{"compound": "CdI2-type MnI2", "system": "pressure: 8 GPa", "method": "LDA+U", "remark": "not the ground state", "largest spin moment on one atom [μB]": 4.447, "experiment": "MnI2 (hexagonal, P-3m1) at ambient pressure: ordered moment = 4.6 μB (for Mn, neutron diffraction)"}
{"compound": "GeSe2", "space_group": "I-42d", "method": "PET-OMat-S (machine-learned potential)", "elastic constant C44 [GPa]": 14.09, "Poisson's ratio (Hill average)": 0.206, "longitudinal speed of sound in a polycrystal [km/s]": 2.544, "transverse speed of sound in a polycrystal [km/s]": 1.547, "elastic Debye temperature [K]": 163.9}
{"compound": "rhombohedral Zn2SeTe", "space_group": "R3m", "system": "+2% axial strain in the [0001] direction", "method": "RPBE", "theoretical band gap [eV]": 0.66, "experiment": "unstrained ZnSe0.5Te0.5 (alloy, F-43m): band gap = 2.3 eV"}
{"compound": "monoclinic Fe5Pt2", "space_group": "C2/m", "method": "DFT-PBE", "net moment [μB/atom]": 1.99}
{"compound": "beta-HgS", "space_group": "F-43m", "method": "DFT-r2SCAN", "remark": "doubtful", "volume [Å³/atom]": 26.3, "experiment": "volume = 25.05 Å³/atom (diffraction)"}
{"compound": "monoclinic Cu7Zn", "space_group": "P2/m", "system": "+1.6% (001) biaxial strain", "method": "SevenNet-0 (machine-learned potential)", "volume [Å³/atom]": 12.3}
{"compound": "Hg4CdSeTe4", "space_group": "I-4", "method": "SevenNet-l3i5 (machine-learned potential)", "shear modulus (Hill average) [GPa]": 11.95, "Young's modulus (Hill average) [GPa]": 32.19, "elastic constant C11 [GPa]": 47.65, "elastic constant C12 [GPa]": 26.34, "elastic constant C13 [GPa]": 30.76, "elastic constant C33 [GPa]": 44.26}
{"compound": "MgS", "space_group": "P63mc", "method": "PBE0@PBE", "theoretical band gap [eV]": 5.09}
{"compound": "trigonal Zn6S5Se", "space_group": "P3m1", "method": "DFT-HSE06", "theoretical band gap [eV]": 2.81}
{"compound": "tetragonal Pb2HfSnO6", "space_group": "I4mm", "system": "pressure: 2 GPa", "method": "DFT-PBEsol", "volume [Å³/atom]": 13.7}
{"compound": "tetragonal Ga2AlAs3", "space_group": "P-4m2", "system": "+1.5% (110) biaxial strain", "method": "PBE+D3(BJ)", "hole mass (harmonic mean over directions) [m_e]": 0.104}
{"compound": "NiAs-type MoN", "space_group": "P63/mmc", "method": "DFT-PBEsol", "lattice constant a [Å]": 2.833, "lattice constant c [Å]": 5.640, "density [g/cm³]": 9.317, "mean distance to the nearest neighbour [Å]": 2.159, "shortest distance from N to its first shell of neighbours [Å]": 2.159, "longest distance from N to its first shell of neighbours [Å]": 2.159, "experiment": "MoN (hexagonal): density = 9.2 g/cm³ (298 K)"}
{"compound": "trigonal GaAlSb2", "space_group": "P3m1", "system": "+1.5% axial strain in the [1-100] direction", "method": "PET-OMat-S+D3(BJ) (machine-learned potential)", "remark": "without LO-TO splitting", "top optical phonon [cm-1]": 317}
{"compound": "cubic Hf3NbC4", "space_group": "Pm-3m", "system": "pressure: 4 GPa", "method": "DFT-PBEsol", "remark": "doubtful", "density of states at the Fermi level [states/eV per atom]": 0.199}
{"compound": "Pt", "method": "revPBE", "bulk modulus [GPa]": 237, "experiment": "bulk modulus = 278.3 GPa (298 K, isothermal)"}
{"compound": "orthorhombic AgNiO4", "space_group": "Amm2", "method": "DFT-PBE", "theoretical band gap [eV]": 0.00}
{"compound": "GaInAs2", "space_group": "P-4m2", "system": "on the lattice of GaInP2", "method": "PBE0", "theoretical smallest direct gap [eV]": 2.125, "experiment": "Ga0.5In0.5As (alloy, F-43m): band gap = 0.72 eV (polycrystal, 300 K, direct, n = 5e16 to 2.5e18 cm-3, photoconductivity)"}
{"compound": "orthorhombic Ta2O5", "space_group": "Cmmm", "system": "-0.5% (001) biaxial strain", "method": "DFT-PBEsol", "remark": "without LO-TO splitting", "top optical phonon [cm-1]": 878}
{"compound": "rhombohedral LiZr4N4Cl4", "space_group": "R-3m", "system": "-0.75% (0001) biaxial strain", "method": "PBE+D3(BJ)", "lattice constant a [Å]": 3.610, "lattice constant c [Å]": 56.43, "density [g/cm³]": 4.456, "mean distance to the nearest neighbour [Å]": 2.294, "shortest distance from Zr to its first shell of neighbours [Å]": 2.078, "longest distance from Zr to its first shell of neighbours [Å]": 2.244}
{"compound": "trigonal Cu2InAlO4", "space_group": "P-3m1", "method": "vdW-DF-C09", "remark": "doubtful: it includes the strain energy of another functional's geometry", "energy of formation [eV/atom]": -1.69}
{"compound": "orthorhombic Ba3ZrTi2O9", "space_group": "Amm2", "system": "+1% (001) biaxial strain", "method": "DFT-r2SCAN", "mean electron mass [m_e]": 1.08}
{"compound": "trigonal In2GaAsSb2", "space_group": "P3m1", "system": "pressure: 4.5 GPa", "method": "DFT (LDA)", "volume [Å³/atom]": 27.7}
{"compound": "SnSiO4", "space_group": "P2", "method": "DFT-PBEsol", "lattice constant a [Å]": 5.752, "lattice constant b [Å]": 4.985, "lattice constant c [Å]": 9.320, "density [g/cm³]": 3.931, "mean distance to the nearest neighbour [Å]": 1.716, "β of the conventional cell [°]": 91.77}
{"compound": "tetragonal Y2CoAl8", "space_group": "P4/mmm", "method": "SevenNet-0 (machine-learned potential)", "shear modulus (Hill average) [GPa]": 32.52, "Young's modulus (Hill average) [GPa]": 85.75, "elastic constant C11 [GPa]": 115.1, "elastic constant C12 [GPa]": 56.98, "elastic constant C13 [GPa]": 58.63, "elastic constant C33 [GPa]": 132.0}
{"compound": "tetragonal InBi", "space_group": "P4/nmm", "method": "PBE+D3(BJ)", "lattice constant a [Å]": 4.911, "lattice constant c [Å]": 4.888, "density [g/cm³]": 9.122, "mean distance to the nearest neighbour [Å]": 3.134, "experiment": "a = 5, c = 4.77 Å (PH4I type (B10))"}
{"compound": "trigonal PbSiGe2", "space_group": "P3m1", "system": "+1.5% biaxial strain in (0001), no Poisson relaxation", "method": "DFT (LDA)", "remark": "doubtful", "mean Fermi velocity [10⁵ m/s]": 3.800}
{"compound": "tetragonal GaTiTaO6", "space_group": "P42nm", "system": "pressure: 7.5 GPa", "method": "DFT-r2SCAN", "volume [Å³/atom]": 10.5}
{"compound": "orthorhombic Si2GeO6", "space_group": "C222", "method": "DFT-PBEsol", "lattice constant a [Å]": 5.143, "lattice constant b [Å]": 9.047, "lattice constant c [Å]": 5.670, "density [g/cm³]": 2.830, "mean distance to the nearest neighbour [Å]": 1.630, "shortest distance from O to its first shell of neighbours [Å]": 1.615}
{"compound": "cubic BaPbO3", "method": "DFT-r2SCAN", "remark": "doubtful: it includes the strain energy of another functional's geometry", "energy relative to the Imma structure [meV/atom]": 20.57}
{"compound": "GeSi3O8", "space_group": "Pmmm", "system": "+0.8% biaxial strain in the (001) plane", "method": "vdW-DF-cx", "mean electron mass [m_e]": 0.40}
{"compound": "monoclinic InY3Al2N6", "space_group": "Cm", "method": "DFT (LDA)", "remark": "doubtful: it includes the strain energy of another functional's geometry", "energy of formation [eV/atom]": -1.44}
{"compound": "BiSb3S3Te3", "system": "2D sheet, strained +3% along both in-plane axes", "method": "DFT-HSE06", "remark": "doubtful", "ionization energy [eV]": 5.47}